Simulation summary

Formula; Space group; Case; Functional; Remark; Result; lab value
CdHgV2O6; P1; -; HSE06+D3(BJ); -; computed VBM–CBM gap 1.5 eV; -
monoclinic GeSi3C3Sn; C2, No. 5; point defect V_{C} (q = 0) (site 4 of 4), supercell of 32 atoms; LDA; -; computed occupied-unoccupied gap 0.000 eV; -
orthorhombic intermetallic W7Ag(010); Cmmm, No. 65; 8.9 Å thick layer; r2SCAN+SOC; -; WF 4.7 eV; -
hexagonal intermetallic LaRh2(10-10); P63/mmc, No. 194; 13.9 Å thick layer; rev-vdW-DF2; -; computed VBM–CBM gap 0.0 eV; bulk LaRh2 (Fd-3m): band gap = 0 eV (a metal, no gap)
rock-salt gallium phosphide; -; -; HSE06; doubtful: the k-mesh, or the interpolation on it, may be too coarse; density of states N(E) averaged over approximately E_F ± 0.4 eV 0.416 states/eV per atom; -
tetragonal thorium iron germanide (ThFe2Ge2); I4/mmm, No. 139; (101) surface, 7.5 Å thick layer; rVV10; doubtful: the cells may differ in a second way, such as a distortion that only some of them made, so their differences needn't come from the stated change; density of states N(E) averaged over approximately E_F ± 0.2 eV 0.910 states/eV per atom; -
Sc2GaAl2N5; Imm2; neutral Al vacancy (site 2 of 2), 50-atom cell; RS-DDH; -; "computed largest energy gap near the Fermi level 1.141 eV; computed occupied-unoccupied gap 1.099 eV; net spin magnetisation per cell 3 μB; maximum atom-resolved spin moment 0.656 μB"; -
monoclinic Ba2WO3F4; Cc, No. 9; point defect Se_{O} (site 3 of 3), on 1 of 12 sublattice sites; r2SCAN; -; "computed largest energy gap near the Fermi level 2.631 eV; computed occupied-unoccupied gap 2.631 eV"; -
Cu6ZnAl; P-6m2; neutral Zn-on-Cu antisite (site 2 of 2), 24-atom cell, from the pure elements; BEEF-vdW; doubtful: it includes the strain energy of another functional's geometry; formation energy 0.2 eV; -
LiFeHfTiO6; R3; -; MS2; -; maximum atom-resolved spin moment 4.056 μB; -
Sr2Ga2Ge; C2/m; -; PET-MAD-S 1.6 (machine-learned potential); -; formation energy per atom -0.6 eV per atom; -
rhombohedral intermetallic NbCoNi3Ag; R3m, No. 160; -; PET-OMat-S (machine-learned potential); -; formation energy per atom -0.1 eV per atom; -
orthorhombic Mg2Cd3S4Se; Imm2, No. 44; point defect Te_{S} (site 2 of 4), on 1 of 20 sublattice sites; rev-vdW-DF2; doubtful: it includes the strain energy of another functional's geometry; energy of substitution 0.9 eV; -
tetragonal intermetallic HfZr12Al3; P4/mmm, No. 123; point defect V_{Zr} (q = 0) (site 5 of 5), supercell of 32 atoms; HSE06; -; density of states N(E) averaged over approximately E_F ± 0.4 eV 0.828 states/eV per atom; -
chalcopyrite-type zinc tin antimonide; -; -; MACE-MPA-0 (machine-learned potential); -; bulk modulus K 45 GPa; bulk modulus = 52.6 GPa (polycrystal, from pulse-echo speeds of sound extrapolated to zero porosity)
tetragonal intermetallic Ca5LaAg4Ga2; I4mm, No. 107; far configuration; SevenNet-l3i5 (machine-learned potential); -; pair binding energy (negative = bound) -0.267 eV; -
Sc5SnTe5; C2/m; -; PBEsol; -; "density of states N(E) averaged over approximately E_F ± 0.4 eV 0.304 states/eV per atom; VRH shear modulus G 35.09 GPa; aggregate Young's modulus Y (VRH) 86.99 GPa; Poisson's ratio from the Hill-averaged bulk and shear moduli 0.239; polycrystalline P-wave velocity 4.257 km s⁻¹; v_t (polycrystal) 2.492 km s⁻¹"; -
rhombohedral SbAt3; R-3, No. 148; -; HSE06+D3(BJ); -; computed VBM–CBM gap 1.9 eV; -
monoclinic cesium molybdenum oxide (CsMoO3); P21/m, No. 11; (001) surface, 14.2 Å thick layer; TASK; -; net magnetization 0.2 Bohr magnetons per atom; -
hexagonal intermetallic Hf4ZrAl; P-6, No. 174; -; PBEsol; -; "density of states N(E) averaged over approximately E_F ± 0.4 eV 0.836 states/eV per atom; mixing energy relative to Hf5Al and Zr5Al in the P-62m structure 2.784 meV/atom"; -
trigonal lithium niobium fluoride (Li2NbF6); P-31m, No. 162; (10-10) surface, 8.6 Å thick layer; HSE06; doubtful: a missing or small moment may come from starting with too little spin, or none; WF 3.1 eV; -
triclinic titanium tantalum molybdenum carbide (Ti4TaMo3C6); P1, No. 1; -; r2SCAN; -; "density of states N(E) averaged over approximately E_F ± 0.4 eV 0.416 states/eV per atom; mixing energy relative to Ti2Ta2C3 and Ti2Mo2C3 in the C2/m structure 1.743 meV/atom"; -
monoclinic strontium manganese fluoride (SrMnF5); C2/c, No. 15; point defect S_{F} (site 1 of 3), on 1 of 20 sublattice sites; WC; "not the ground state; doubtful: it includes the strain energy of another functional's geometry"; energy of substitution 3.8 eV; -
trigonal magnesium zinc telluride (MgZn3Te4); P3m1, No. 156; (11-20) surface, 6.5 Å thick layer; r2SCAN+rVV10; -; electron affinity χ 3.3 eV; -